1. rhodium copper antimonide (RhCuSb6) (C2/m, no. 12): r2SCAN+rVV10 volume per atom 25.4 Å3/atom
2. C10H2Ag4O8 (P21/c): r2SCAN+rVV10 volume per atom 11.4 Å3/atom [measured: volume 11.96 Å³/atom (296 K, diffraction)]
3. cesium titanium sulfide (Cs4Ti3S14) (C2/c, no. 15): r2SCAN+rVV10 volume per atom 26.8 Å3/atom [measured: volume 26.74 Å³/atom (153 K, diffraction)]
4. sodium lead uranium sulfide (Na2Pb3US6) (C2/m, no. 12): r2SCAN+rVV10 volume per atom 24.6 Å3/atom
5. BaCaAsCl (R3m, no. 160): r2SCAN+rVV10 volume per atom 31.0 Å3/atom
6. potassium europium niobium fluoride (K2EuNb6F18) (R-3, no. 148): r²SCAN volume per atom 15.0 Å3/atom
7. Rb2LiBaCl5 (Cmc21): r2SCAN+rVV10 volume per atom 27.5 Å3/atom
8. thallium yttrium scandium telluride (Tl2YScTe4) (P2/m, no. 10): r2SCAN+rVV10 volume per atom 32.6 Å3/atom
9. americium vanadium oxide (Am5V2O12) (C2/m, no. 12): r2SCAN+U volume per atom 13.7 Å3/atom
10. manganese gallium chromium oxide (Mn2GaCr3O8) (R-3m, no. 166): r2SCAN+U volume per atom 10.8 Å3/atom
11. thallium cerium yttrium sulfide (Tl2CeYS4) (P2/m, no. 10): r2SCAN+rVV10 volume per atom 26.9 Å3/atom
12. yttrium cobalt nickel germanide (YCoNiGe2) (I-4m2, no. 119): r²SCAN volume per atom 15.9 Å3/atom
13. titanium germanide (Ti3Ge) (Pm-3m, no. 221): r²SCAN volume per atom 16.0 Å3/atom
14. AsTe5 (Cmmm, no. 65): r2SCAN+rVV10 volume per atom 30.1 Å3/atom
15. Sm2GeB2O8 (Pbcn, no. 60): r²SCAN volume per atom 10.9 Å3/atom [measured: volume 10.91 Å³/atom (293 K, diffraction)]
16. Mg4Pd3Pt intermetallic (R-3m, no. 166): r²SCAN volume per atom 15.6 Å3/atom
17. LaYCuZn intermetallic (F-43m, no. 216): r²SCAN volume per atom 23.7 Å3/atom
18. yttrium tin telluride (Y5SnTe4) (I4/m, no. 87): r2SCAN+rVV10 volume per atom 29.2 Å3/atom
19. NbV2Pd6 (C2/m): r²SCAN volume per atom 15.1 Å3/atom
20. Sr3Rh2Cu intermetallic (R-3c, no. 167): r²SCAN volume per atom 26.8 Å3/atom
21. AuSc4TeSe2 (P2/m, no. 10): r²SCAN volume per atom 22.0 Å3/atom
22. gadolinium vanadium oxide (GdVO3) (Pc, no. 7): r2SCAN+U volume per atom 12.0 Å3/atom
23. hafnium phosphide (Hf2P) (Pnnm, no. 58): r²SCAN volume per atom 18.3 Å3/atom
24. Cu5Sn intermetallic (C2/m, no. 12): r²SCAN volume per atom 13.2 Å3/atom